Co<sub>5</sub>Al<sub>3</sub> in P3m1; r2SCAN (remark: doubtful; without LO-TO splitting); maximum zone-center phonon frequency (no LO-TO splitting) 374 cm-1
LiZrRhSn in F-43m; PBEsol (remark: without LO-TO splitting); maximum zone-center phonon frequency (no LO-TO splitting) 394 cm-1
Ba<sub>2</sub>Pd<sub>6</sub>GeAs in R-3m; HSE06 (remark: without LO-TO splitting); maximum zone-center phonon frequency (no LO-TO splitting) 283 cm-1
rhombohedral LiLaSe2 in R-3m; HSE06 (remark: without LO-TO splitting); maximum zone-center phonon frequency (no LO-TO splitting) 237 cm-1
CrCo<sub>4</sub>Al<sub>3</sub> in P4/mmm; MACE-MPA-0 (machine-learned potential) (remark: without LO-TO splitting); maximum zone-center phonon frequency (no LO-TO splitting) 358 cm-1
ZrB12 in Fm-3m, +2.4% biaxial strain in the (111) plane, other dimensions held; HSE06 (remark: without LO-TO splitting); maximum zone-center phonon frequency (no LO-TO splitting) 1072 cm-1 [measured: unstrained ZrB12 (Fm-3m): highest zone-centre phonon 1090 cm⁻¹ (single crystal, polarised Raman scattering)]
KAsH4 in C2; PBEsol (remark: without LO-TO splitting); maximum zone-center phonon frequency (no LO-TO splitting) 2054 cm-1
Li<sub>2</sub>Al<sub>2</sub>SiS<sub>6</sub> in Cc; PBEsol (remark: without LO-TO splitting); maximum zone-center phonon frequency (no LO-TO splitting) 584 cm-1
K<sub>2</sub>LiAgBr<sub>2</sub>Cl<sub>2</sub> in Pmm2; PET-OMat-S (machine-learned potential) (remark: without LO-TO splitting); maximum zone-center phonon frequency (no LO-TO splitting) 264 cm-1
Ag<sub>2</sub>HgGeSe<sub>4</sub> in Pmn2<sub>1</sub>; SevenNet-0 (machine-learned potential) (remark: without LO-TO splitting); maximum zone-center phonon frequency (no LO-TO splitting) 248 cm-1
C<sub>20</sub>H<sub>18</sub>F<sub>2</sub>N<sub>2</sub>O<sub>4</sub> in P-1; PET-OMat-S+D3(BJ) (machine-learned potential) (remark: without LO-TO splitting); maximum zone-center phonon frequency (no LO-TO splitting) 3165 cm-1
Co<sub>4</sub>P<sub>6</sub>N<sub>12</sub>S in I-43m; PET-OMat-S (machine-learned potential) (remark: not the ground state; without LO-TO splitting); maximum zone-center phonon frequency (no LO-TO splitting) 1062 cm-1
MoAu3 in I4/mmm; EAM (force field) (remark: doubtful: it relaxed to a cell whose proportions differ from the given one's by over 8%; without LO-TO splitting); maximum zone-center phonon frequency (no LO-TO splitting) 144 cm-1
RuPd<sub>4</sub>CoSi<sub>3</sub> in Amm2; MACE-MPA-0 (machine-learned potential) (remark: without LO-TO splitting); maximum zone-center phonon frequency (no LO-TO splitting) 375 cm-1
C6HI2N3O6 in C2; rVV10 (remark: without LO-TO splitting); maximum zone-center phonon frequency (no LO-TO splitting) 3123 cm-1
AuNaS in Cmcm; PET-OMAD-S (machine-learned potential) (remark: without LO-TO splitting); maximum zone-center phonon frequency (no LO-TO splitting) 352 cm-1
SrCd<sub>2</sub>Sn<sub>2</sub> in P2<sub>1</sub>/m; PBEsol (remark: without LO-TO splitting); maximum zone-center phonon frequency (no LO-TO splitting) 178 cm-1
ZrV<sub>2</sub>CrC<sub>4</sub> in R3m; MACE-MPA-0 (machine-learned potential) (remark: without LO-TO splitting); maximum zone-center phonon frequency (no LO-TO splitting) 643 cm-1
Ti<sub>3</sub>Te<sub>2</sub>Se in R32; PBEsol (remark: without LO-TO splitting); maximum zone-center phonon frequency (no LO-TO splitting) 294 cm-1
Ta5Al in C2/m; PET-OMat-S (machine-learned potential) (remark: without LO-TO splitting); maximum zone-center phonon frequency (no LO-TO splitting) 294 cm-1
Sc<sub>2</sub>Ru<sub>6</sub>B in Fm-3m; PET-MAD-S 1.6 (machine-learned potential) (remark: without LO-TO splitting); maximum zone-center phonon frequency (no LO-TO splitting) 607 cm-1
GaAl<sub>4</sub>P<sub>4</sub>As in R3m; PET-OMAD-S (machine-learned potential) (remark: without LO-TO splitting); maximum zone-center phonon frequency (no LO-TO splitting) 451 cm-1
Zr<sub>2</sub>IrGa<sub>3</sub> in R-3m; PET-OMat-S (machine-learned potential) (remark: without LO-TO splitting); maximum zone-center phonon frequency (no LO-TO splitting) 290 cm-1
KSnH in P2<sub>1</sub>/m; r2SCAN (remark: without LO-TO splitting); maximum zone-center phonon frequency (no LO-TO splitting) 1516 cm-1
AuCuAgSn in Ama2; PET-OMat-S (machine-learned potential) (remark: without LO-TO splitting); maximum zone-center phonon frequency (no LO-TO splitting) 164 cm-1
InAl<sub>4</sub>BAs<sub>6</sub> in P3m1; GFN1-xTB (tight binding) (remark: without LO-TO splitting); maximum zone-center phonon frequency (no LO-TO splitting) 605 cm-1
TaNbPt in P4/nmm; PBEsol (remark: without LO-TO splitting); maximum zone-center phonon frequency (no LO-TO splitting) 252 cm-1
ZrRuCoGa in F-43m; r2SCAN (remark: without LO-TO splitting); maximum zone-center phonon frequency (no LO-TO splitting) 232 cm-1
β-krypton difluoride, at 2 gigapascals; HSE06+D3 (remark: without LO-TO splitting); maximum zone-center phonon frequency (no LO-TO splitting) 556 cm-1
CsRbLi<sub>2</sub>Te<sub>2</sub> in P4mm; r2SCAN (remark: without LO-TO splitting); maximum zone-center phonon frequency (no LO-TO splitting) 314 cm-1
Ti<sub>15</sub>Cd<sub>6</sub>Bi<sub>2</sub>As in Fmmm; PBEsol (remark: without LO-TO splitting); maximum zone-center phonon frequency (no LO-TO splitting) 268 cm-1
CePtPO in P4/nmm; SevenNet-0 (machine-learned potential) (remark: without LO-TO splitting); maximum zone-center phonon frequency (no LO-TO splitting) 396 cm-1